According to HSE06 with spin–orbit coupling, the Al0.625Ga0.375As0.5Sb0.5/InAsP (50% P) heterojunction (substrate: InAs(001)) has a ΔEc (InAs0.5P0.5 relative to Al0.625Ga0.375As0.5Sb0.5) of -0.840 eV, a ΔEv (Al0.625Ga0.375As0.5Sb0.5 relative to InAs0.5P0.5) of 0.293 eV, a calculated band gap of Al0.625Ga0.375As0.5Sb0.5 of 1.20 eV and a calculated band gap of InAs0.5P0.5 of 0.652 eV.
According to r2SCAN+rVV10, Sn(110) [I4_1/amd] on top of RuO2(110) [P4_2/mnm], fit 4 has an interface separation energy of 1.67 J m⁻², a shortest interatomic distance across the interface of 2.04 Å and a junction contact potential of -0.909 eV.
According to r2SCAN+rVV10, I41/amd Sn(100) on P-4m2 AlInP2(100) [zincblende (110)] has a shortest interatomic distance across the interface of 2.64 Å and an interface dipole potential step ΔV of -0.621 eV.
At the HSE06 level, chalcopyrite CdSnP2 (I-42d) shows a calculated minimum direct band gap of 1.14 eV and a calculated energy gap including spin-orbit interaction of 1.13 eV. In experiments on it, the band gap is 1.17 eV (chalcopyrite) and the band gap is 1.17 eV.
According to HSE06 with spin–orbit coupling, the AlAs/InP heterojunction (substrate: In0.25Ga0.75As(001)) has a ΔEc (InP relative to AlAs) of -0.313 eV, a ΔEv (AlAs relative to InP) of -0.117 eV, a calculated band gap of AlAs of 1.84 eV and a calculated band gap of InP of 1.41 eV.
At the r2SCAN+rVV10 level, YZn(100) [Pm-3m] on top of BaTe(100) [Fm-3m] shows a shortest interatomic distance across the interface of 3.45 Å and an interface dipole potential step ΔV of 0.640 eV.
At the r2SCAN+rVV10 level, Pm-3m YPd3(100) on Ama2 Sr2GeSe4(010) (remark: this method failed a lab check: work of separation) shows an interface separation energy of 1.35 J m⁻².
According to r2SCAN+rVV10, IrPd2 (Cmcm) has an adhesion energy per unit area on MgO(001) at the r²SCAN+rVV10 level of 1.03 J m⁻², an excess energy per unit area of the interface with MgO(001) (r²SCAN with rVV10 nonlocal correlation) of 2.67 J m⁻² and a r2SCAN+rVV10 wetting ratio with MgO(001) of 0.21.
At the r2SCAN+rVV10 with HSE06 band edges level, a Pt(001) coating on La-terminated La2SiO5(010) shows an electron Schottky barrier of 3.43 eV.
At the r2SCAN+rVV10 level, Pm-3m TmIn3(111) on Pmc21 InGaN2(010) [wurtzite (10-10)] shows a shortest interatomic distance across the interface of 2.18 Å and an interface dipole potential step ΔV of -0.113 eV.
At the r2SCAN+rVV10 with HSE06 band edges level, Cu(100) [Fm-3m]/SnF4(001) [I4/mmm] (remark: this method failed a lab check: a barrier's change between two metals on one substrate) shows an electron Schottky barrier of -0.00753 eV and a hole Schottky barrier of 5.55 eV.
At the r2SCAN+rVV10 with HSE06 band edges level, a Sr2Nb2O7(010) [Cmc2_1]/BeS(110) [F-43m] heterostructure shows a ΔEv (Sr2Nb2O7 relative to BeS) of -1.27 eV and a ΔEc (Sr2Nb2O7 relative to BeS) of -1.30 eV.
According to r2SCAN+rVV10 with HSE06 band edges, Pd(100) [Fm-3m]/Si3N4(10-10) [P6_3/m] (remark: this method failed a lab check: a barrier's change between two metals on one substrate) has an electron Schottky barrier of 4.17 eV and a hole Schottky barrier of 1.62 eV.
According to r2SCAN+rVV10, an Ag(111) coating on tetragonal zirconia-structured ZrO2(101) has an equilibrium interfacial distance d0 of 2.47 Å.
According to HSE06 with spin–orbit coupling, the In0.3125Al0.375Ga0.3125As/InP heterojunction (substrate: InP(110)) has a ΔEc (InP relative to In0.3125Al0.375Ga0.3125As) of -0.0402 eV, a ΔEv (In0.3125Al0.375Ga0.3125As relative to InP) of 0.312 eV, a calculated band gap of In0.3125Al0.375Ga0.3125As of 1.11 eV and a calculated band gap of InP of 1.38 eV.
At the r2SCAN+rVV10 level, LaRh(010) [Cmcm] on top of AgGaSe2(110) [I-42d] shows a shortest interatomic distance across the interface of 2.39 Å and an interface dipole potential step ΔV of -1.77 eV.
At the HSE06 with spin–orbit coupling level, the Hg0.4375Zn0.5625Se0.875Te0.125/InP heterojunction (substrate: InP(110)) shows a ΔEv (Hg0.4375Zn0.5625Se0.875Te0.125 relative to InP) of 0.0835 eV, a calculated band gap of Hg0.4375Zn0.5625Se0.875Te0.125 of 0.852 eV and a calculated band gap of InP of 1.38 eV.
At the r2SCAN+rVV10 level, C2/c BiO2(100) on Pmc21 AlInN2(010) [wurtzite (10-10)], fit 2 shows an interface separation energy of 1.13 J m⁻², a shortest interatomic distance across the interface of 2.10 Å and an interface dipole potential step ΔV of -1.41 eV.
At the r2SCAN with HSE06 band edges level, a Ni3Bi gate on a-HfO2 (remark: a learned potential made the glass; doubtful) shows a hole Schottky barrier of 3.69 eV.
According to HSE06 with spin–orbit coupling, In0.25Ga0.75As0.25Sb0.75/In0.5Al0.5As on InP(001) has a ΔEc (In0.5Al0.5As relative to In0.25Ga0.75As0.25Sb0.75) of 0.0105 eV, a ΔEv (In0.25Ga0.75As0.25Sb0.75 relative to In0.5Al0.5As) of 1.02 eV, a calculated band gap of In0.25Ga0.75As0.25Sb0.75 of 0.403 eV and a calculated band gap of In0.5Al0.5As of 1.43 eV.
At the r2SCAN+rVV10 level, Pb(100) [Fm-3m] on top of GeAsSe(001) [Pnna] (remark: this method failed a lab check: work of separation) shows an interface separation energy of 0.377 J m⁻².
According to r2SCAN+rVV10 with HSE06 band edges, an AlGaN2(100) [Pmc2_1] [wurtzite (11-20)]/WO3(001) [P4/nmm] heterostructure has a ΔEv (AlGaN2 relative to WO3) of 1.53 eV and a ΔEc (AlGaN2 relative to WO3) of 4.26 eV.
At the r2SCAN+rVV10 with HSE06 band edges level, a CdCl2/HfSSe heterobilayer (remark: this method failed a lab check: barrier for holes) shows a ΔEv (HfSSe relative to CdCl2) of 2.71 eV.
According to r2SCAN+rVV10 with HSE06 band edges, F-43m ScPtSb(110) on Fm-3m RbBr(100) has a ΔEv (ScPtSb relative to RbBr) of 4.69 eV and a ΔEc (ScPtSb relative to RbBr) of 0.106 eV.
According to r2SCAN+rVV10, CuMnAs(100) [P4/nmm] on top of Cu(111) [Fm-3m], fit 2 has an interface separation energy of 2.57 J m⁻², a shortest interatomic distance across the interface of 2.38 Å and a junction contact potential of -0.801 eV.
At the r2SCAN+rVV10 level, Fm-3m Rh(111) on R-3m KLaO2(0001), fit 2 shows a shortest interatomic distance across the interface of 3.29 Å and an interface dipole potential step ΔV of 3.27 eV.
At the r2SCAN+rVV10 level, LaCu2(0001) [P6/mmm] on top of TiN(100) [Fm-3m] shows an interface separation energy of 1.74 J m⁻², a shortest interatomic distance across the interface of 1.97 Å and a junction contact potential of 1.47 eV.
At the r2SCAN+rVV10 with HSE06 band edges level, In(101) [I4/mmm]/InAs(111)A [F-43m] (remark: this method failed a lab check: a barrier's change between two metals on one substrate) shows an electron Schottky barrier of -0.161 eV and a hole Schottky barrier of 0.452 eV.
At the r2SCAN+rVV10 with HSE06 band edges level, I4/mcm AgAuF4(110) on I-42d CuGaSe2(110) shows a ΔEv (AgAuF4 relative to CuGaSe2) of -1.16 eV and a ΔEc (AgAuF4 relative to CuGaSe2) of -0.220 eV.
At the r2SCAN+rVV10 with HSE06 band edges level, a PbTiO3(100) [Pm-3m]/Sr2Nb2O7(010) [Cmc2_1] heterostructure, fit 2 shows a ΔEv (PbTiO3 relative to Sr2Nb2O7) of 1.61 eV and a ΔEc (PbTiO3 relative to Sr2Nb2O7) of 0.261 eV.
At the r2SCAN+rVV10 with HSE06 band edges level, a BN(0001) [P6_3/mmc]/Bi2Te2Se(0001) [R-3m] heterostructure shows a ΔEv (BN relative to Bi2Te2Se) of -1.38 eV and a ΔEc (BN relative to Bi2Te2Se) of 3.84 eV.
According to r2SCAN+rVV10, TaMoN(001) [P4/nmm] on top of TbNiSb(110) [F-43m] (remark: this method failed a lab check: work of separation) has an interface separation energy of 1.69 J m⁻².